When ordered Si0.375Ge0.625 (P-43m) is calculated with SevenNet-l3i5 (machine-learned potential), the highest zone-centre vibration of the computed cell is 343.4 cm⁻¹ and the energy of mixing from Si and Ge in the Fd-3m structure is 9.610 meV/atom.
We ran LDA on the (001) surface of CsI3 (Pnma) (15.1 Å film) and found that its electron affinity is 4.27 eV.
We ran LDA on a neutral W-site vacancy (V_W) in NbWS3Te (P3m1) (+0.8% biaxial strain in the (0001) plane of the ordered structure, 24-atom supercell) and found that its density of states within about 0.4 eV of the Fermi level is 0.580 states/eV per atom.
We ran PBEsol on the (010) surface of Nb2W3 (Fmmm) (9.0 Å film) and found that its surface energy is 3.09 J/m2.
When Sc6MgCdC2 (Fm-3m) is calculated with vdW-DF-cx, the bulk modulus is 93 GPa.
When TaWMoP3 (Cm) is calculated with PBE (remark: doubtful: it includes the strain energy of another functional's geometry), the energy of formation is -0.66 eV/atom.
When a neutral S vacancy in a sheet of ZrSnS2Se2 (36-atom cell) is calculated with PBE, the height between the outermost atoms is 3.284 Å, the mean outward shift of the defect site's first shell of neighbours is 0.466 Å and the largest shift of a host atom is 0.522 Å.
When a two-dimensional crystal of MoSeTe (R3m) (3 ML) is calculated with PBE+D3(BJ) (remark: doubtful), the ionization energy is 5.46 eV.
When the (110) surface of zinc-blende InP (F-43m) (22.9 Å film) is calculated with PBEsol, the mean distance to the nearest neighbour is 2.532 Å, the distance between the film's outermost nuclei is 21.25 Å and the shortest distance between two atoms is 2.507 Å.
When the (101) facet of LaMn2Ge2 (I4/mmm) (film thickness 11.4 Å) is calculated with PBEsol, the net moment is 1.02 μB/atom.
We ran MEAM (force field) on the (100) facet of Co3Pd (Imm2) (film thickness 3.9 Å) and found that its surface energy is 2.15 J/m2.
When InGa2AsP2 (P4mm) is calculated with PBE+D4, the theoretical band gap is 0.00 eV.
We ran LDA on the (11-20) facet of Ga3P2As (P3m1) (film thickness 3.9 Å) and found that its ionization energy is 5.54 eV.
When In2Ga3AlP6 (Pm) is calculated with optB88-vdW, the hole mass (harmonic mean over directions) is 0.200 m_e.
Experiment gives Co2FeSi (Fm-3m) an ordered moment of 2.6 μB (L2_1 full Heusler, for Fe, 300 K, XMCD at L2). When L21 Co2FeSi is calculated with LDA, the largest spin moment on one atom is 2.563 μB.
We ran PET-OMat-S (machine-learned potential) on the (110) facet of NbN (I41md) (film thickness 4.1 Å) and found that its surface energy is 2.45 J/m2.